Calculated properties

## GeSi3 (P3m1), +2.4% biaxial strain in the (0001) plane
PBE results
lattice constant a: 3.990 Å
lattice constant c: 19.20 Å
density: 2.952 g/cm³
mean distance to the nearest neighbour: 2.407 Å
shortest distance from Si to its first shell of neighbours: 2.387 Å
longest distance from Si to its first shell of neighbours: 2.441 Å

## PdPt3Co2Si3 (Amm2), uniaxially strained by +2.25% along [100]
PBEsol results
density of states within about 0.2 eV of the Fermi level: 0.701 states/eV per atom
spin polarisation near the Fermi level: -69.32 %
largest spin moment on one atom: 1.047 μB

## Cu3Ni3Co2 (P4mm), (110) plane strained biaxially by +2%
SCAN results
density of states within about 0.2 eV of the Fermi level: 0.706 states/eV per atom
spin polarisation near the Fermi level: -59.59 %
largest spin moment on one atom: 1.890 μB

## SnPbZn2 (Pm)
PBE results
lattice constant a: 4.155 Å
lattice constant b: 4.167 Å
lattice constant c: 5.659 Å
density: 8.261 g/cm³
mean distance to the nearest neighbour: 2.790 Å
β of the conventional cell: 110.5 °

## PtO (P4_2/mmc), lattice fixed to that of PdO
r2SCAN results
mean distance to the nearest neighbour: 2.034 Å
mean distance from the Pt site to its 4 nearest neighbours: 2.034 Å

## brucite MgH2O2 (P-3m1), +2.25% shear strain between [0001] and [1-100]
MACE-MPA-0+D3(BJ) (machine-learned potential) results
remark: without LO-TO splitting
highest zone-center phonon: 3759 cm⁻¹
experiment: unstrained MgH2O2 (brucite, P-3m1): highest zone-centre phonon = 3698 cm⁻¹ (A2u O-H stretch, IR-active)

## NbTi3Si4 (Pmmm)
PBE results
density of states within about 0.2 eV of the Fermi level: 0.619 states/eV per atom

## AlGaP2 (P3m1)
GFN1-xTB (tight binding) results
shear modulus (Hill average): 37.84 GPa
Young's modulus (Hill average): 95.91 GPa
elastic constant C11: 123.9 GPa
elastic constant C12: 47.25 GPa
elastic constant C13: 32.68 GPa
elastic constant C33: 145.4 GPa

## WP2 (C2/m), +1.2% uniaxial strain along [001]
PET-MAD-S 1.6 (machine-learned potential) results
energy relative to the unstrained cell: 1.655 meV/atom
uniaxial stress, positive in tension: 3.048 GPa

## CuPt-ordered In0.5Ga0.5Sb (R3m)
PET-OMat-S (machine-learned potential) results
bulk modulus: 39 GPa

## InTaScC (P-6m2), ordered, space group P-6m2, 0% unlike pairs
PBE results
density: 8.570 g/cm³
mean distance to the nearest neighbour: 2.450 Å
lattice constant a: 3.260 Å
lattice constant c: 29.70 Å

## NiGe (P2_13)
MACE-MPA-0 (machine-learned potential) results
volume: 13.0 Å³ per atom
experiment: NiGe (Pnma): volume = 13.40 Å³/atom (diffraction)

## LiNaSb2Se4 (Pmm2), uniaxially strained by +2% along [001]
PET-OMAD-S (machine-learned potential) results
volume: 24.3 Å³ per atom

## NbTi7N8 (C2/m), uniaxially strained by +2% along [100]
PBEsol results
density of states within about 0.4 eV of the Fermi level: 0.420 states/eV per atom
energy relative to the unstrained cell: 4.705 meV/atom
uniaxial stress, positive in tension: 8.032 GPa

## ZnCd2O3 (C2/m), lattice fixed to that of Sn2ZnO3
rev-vdW-DF2 results
density of states within about 0.4 eV of the Fermi level: 0.337 states/eV per atom

## Pt3SnS2Se6, 2D form, uniaxial strain of +1.6% parallel to the shortest primitive vector
PBE results
energy relative to the unstrained cell: 2.202 meV/atom
uniaxial stress, positive in tension: 1.124 N/m